Simulation summary

## Mo4Ti8CN3 (P-3m1, #164), at the lattice parameters of Zr8Mo4CN3
r2SCAN meta-GGA results
near-Fermi-level density of states (DOS, window half-width ≈ 0.4 eV): 1.110 states/eV per atom

## Mn2HgCdS4 (P3m1, #156), at the lattice parameters of CdHgZn2S4
r2SCAN meta-GGA results
magnetic moment per atom: 1.2 μB/atom

## TiLaNO2 (Pmma, #51)
r2SCAN meta-GGA results
largest O–ligand distance in the first coordination shell: 2.086 Å

## Hg4Cd4S7Se (Pm, #6)
SevenNet-0 (machine-learned potential) results
enthalpy of formation: -0.4 eV/atom

## ZnCd2S2Se (P3m1, #156), shear strain of +6.75% between the [0001] and [1-100] directions
DFT (PBE) results
mean NN distance: 2.509 Å
shortest Zn–neighbor distance in the first coordination shell: 2.464 Å
largest Zn–ligand distance in the first coordination shell: 2.496 Å

## TaMoCo6 (P-6m2)
DFT-LDA results
near-Fermi-level density of states (DOS, window half-width ≈ 0.2 eV): 0.988 states/eV per atom

## rock-salt NaBr (Fm-3m)
GW (G₀W₀@PBE) results
calculated energy band gap: 6.6 eV
measured: band gap = 7.5 eV (NaCl structure, approximate value)

## HAsTe3 (R-3, #148)
PBE+D3(BJ) results
near-Fermi-level density of states (DOS, window half-width ≈ 0.2 eV): 0.460 states/eV per atom

## Al2GaH9 (P-3m1, #164)
PET-MAD-S 1.6 (machine-learned potential) results
lowest Γ-point phonon frequency excluding acoustic modes (imaginary reported as negative): 204.4 1/cm

## ZrO2 (P42/nmc), +2% uniaxial strain along [001]
HSE06@PBE results
calculated direct gap Eg,dir: 6.246 eV
measured: ZrO2 (tetragonal, P42/nmc): smallest direct gap = 5.87 eV (film, nanostructure, 5 nm layers in Al2O3 nanolaminate, Al2O3 absorption subtracted, optical transmission and reflection)

## Hf2SrBaO6 (P4/mmm, #123)
revPBE results
calculated energy band gap: 3.7 eV

## In2Al4P3As3 (Cm)
r2SCAN meta-GGA results
average volume per atom: 23 Å³ per atom

## GaV3Ti3Ge (R3, #146)
DFT-LDA results
near-Fermi-level density of states (DOS, window half-width ≈ 0.2 eV): 1.676 states/eV per atom

## AlInMn4B4 (Cmmm, #65), shear strain of +2.25% between the [001] and [100] directions
DFT (PBEsol) results
magnetic moment per atom: 0.1 μB/atom

## Hf3Ti2WN6 (Pm)
DFT-LDA results
calculated energy band gap: 0.0 eV

## 2H-WTe2 (P63/mmc)
GLLB-SC results
calculated direct gap Eg,dir: 1.206 eV

## ordered Sn0.3Ge0.3Si0.4 (Imm2, #44)
DFT (PBEsol) results
enthalpy of formation: 0.1 eV/atom

## ScGdSi4 (I-4m2, #119)
DFT (PBEsol) results
average volume per atom: 18 Å³ per atom

## Ge3Sc2Se3Te3 (C2/m, #12), +0.8% [001] uniaxial strain
GLLB-SC results
calculated energy band gap: 1.0 eV

## zirconium nitride (Fm-3m, #225), at the lattice parameters of TiN
DFT (PBE) results
near-Fermi-level density of states (DOS, window half-width ≈ 0.2 eV): 0.263 states/eV per atom
⟨vF⟩: 12.06 10⁵ m/s
VRH shear modulus G: 244.6 GPa
E_Hill: 648.3 GPa
c11: 1379 GPa
c12: 236.3 GPa
measured: unstrained ZrN (fcc, Fm-3m): Young's modulus = 510 GPa; unstrained ZrN (rock salt, Fm-3m): shear modulus = 153 GPa (average shear modulus)

## PbAuYMg (F-43m, #216), +2% biaxial strain parallel to (001)
DFT (PBE) results
remark: doubtful
elastic strain energy: 2.549 meV atom⁻¹

## BaCrSb2 (I4/mmm), +1.6% uniaxial strain along [001]
DFT (PBEsol) results
calculated energy band gap: 0.0 eV

## yttrium oxide (P42/mcm, #132)
SevenNet-l3i5 (machine-learned potential) results
average volume per atom: 16 Å³ per atom
measured: Y2O3 (Ia-3): volume = 14.87 Å³/atom (diffraction)

## orthorhombic NaO4Cl (Cmcm, #63)
DFT (PBE) results
remark: doubtful: it includes the strain energy of another functional's geometry
enthalpy of formation: -0.5 eV/atom
measured: formation enthalpy = -383.3 kJ/mol (298 K)